Simulation summary

When Sc4Zn3CuSn4 (Imm2) is calculated with DFT-PBEsol (remark: without LO-TO splitting), the highest optical phonon frequency at Γ is 237 1/cm.
When ScInCO (R-3m) is calculated with MACE-MPA-0 (machine-learned potential) (remark: without LO-TO splitting), the highest optical phonon frequency at Γ is 545 1/cm.
We ran hybrid DFT (HSE06) on Ba2TiSnSe6 (Fm-3m) (remark: without LO-TO splitting) and found that its highest optical phonon frequency at Γ is 244 1/cm.
When MoTaW4 (Cmmm) is calculated with DFT (r2SCAN) (remark: without LO-TO splitting), the highest optical phonon frequency at Γ is 247 1/cm.
We ran DFT (r2SCAN) on Bi2WO6 (Aea2) (pressure: 4 GPa) (remark: without LO-TO splitting) and found that its highest optical phonon frequency at Γ is 1019 1/cm. Measurements on Bi2WO6 (orthorhombic Aurivillius, Pca21) at ambient pressure find a highest zone-centre phonon of 816 cm⁻¹ (powder, 300 K, Raman).
When NbV3CN3 (P3m1) is calculated with DFT-PBEsol (remark: without LO-TO splitting), the highest optical phonon frequency at Γ is 723 1/cm.
We ran r2SCAN+D3(BJ) on Y2SeO5 (Aem2) (on the lattice of Bi2SeO5) (remark: without LO-TO splitting) and found that its highest optical phonon frequency at Γ is 821 1/cm.
We ran PET-OMat-S (machine-learned potential) on YTlPbI6 (P312) (remark: without LO-TO splitting) and found that its highest optical phonon frequency at Γ is 149 1/cm.
When CdInPS (R3m) is calculated with DFT (r2SCAN) (remark: without LO-TO splitting), the highest optical phonon frequency at Γ is 316 1/cm.
We ran GFN1-xTB (tight binding) on Pd7In (I4/mmm) (uniaxial [100] strain of +3%) (remark: without LO-TO splitting) and found that its highest optical phonon frequency at Γ is 187 1/cm.
We ran BEEF-vdW on 3R-NbSe2 (R3m) (-1% biaxial strain in the (0001) plane) (remark: without LO-TO splitting) and found that its highest optical phonon frequency at Γ is 280 1/cm.
We ran hybrid DFT (HSE06) on SrCaMgPAs (Cmc21) (pressure: 1.5 GPa) (remark: without LO-TO splitting) and found that its highest optical phonon frequency at Γ is 350 1/cm.
We ran rVV10 on Au2Ga2S3Se (P3m1) (pressure: 3 GPa) (remark: without LO-TO splitting) and found that its highest optical phonon frequency at Γ is 317 1/cm.
When LaAuN (P4/nmm) is calculated with DFT-PBEsol (remark: without LO-TO splitting), the highest optical phonon frequency at Γ is 432 1/cm.
We ran rev-vdW-DF2 on 4H-SnS2 (biaxially strained by +1% in the (0001) plane) (remark: without LO-TO splitting) and found that its highest optical phonon frequency at Γ is 337 1/cm. As measured, unstrained SnS2 (P-3m1) has a highest zone-centre phonon of 339 cm⁻¹ (single crystal, room-temperature far-infrared reflectivity).
We ran DFT-PBEsol on ordered Mg0.25Hg0.75Te (P3m1) (remark: without LO-TO splitting) and found that its highest optical phonon frequency at Γ is 248 1/cm.
We ran DFT (r2SCAN) on L21 Co2MnGa (uniaxial [111] strain of +3%) (remark: without LO-TO splitting) and found that its highest optical phonon frequency at Γ is 278 1/cm. When Co2MnGa (Fm-3m) is measured, the highest zone-centre phonon is 260 cm⁻¹ (film, room-temperature infrared reflectance and transmittance).
We ran DFT-PBEsol on LaTaO4 (P2/c) (remark: without LO-TO splitting) and found that its highest optical phonon frequency at Γ is 778 1/cm. As measured, LaTaO4 (P21/c) has a highest zone-centre phonon of 832 cm⁻¹ (polycrystal, 97.5% dense, infrared reflectivity fit).
We ran DFT (r2SCAN) on ScBa2TaO6 (Amm2) (remark: without LO-TO splitting) and found that its highest optical phonon frequency at Γ is 754 1/cm.
We ran DFT (r2SCAN) on Cd2BN2Cl (C2/c) (remark: without LO-TO splitting) and found that its highest optical phonon frequency at Γ is 1726 1/cm.
When Cu2CdPbS4 (I-42m) is calculated with DFT-PBEsol (remark: without LO-TO splitting), the highest optical phonon frequency at Γ is 300 1/cm.
We ran PET-OMat-S (machine-learned potential) on ZrIr2Cu (P4/mmm) (remark: without LO-TO splitting) and found that its highest optical phonon frequency at Γ is 211 1/cm.
When O (Cmcm) (pressure: 3 GPa) is calculated with r2SCAN+D3(BJ) (remark: without LO-TO splitting), the highest optical phonon frequency at Γ is 1617 1/cm.
We ran DFT-PBEsol on Rb3PTe4 (I-43m) (remark: without LO-TO splitting) and found that its highest optical phonon frequency at Γ is 330 1/cm.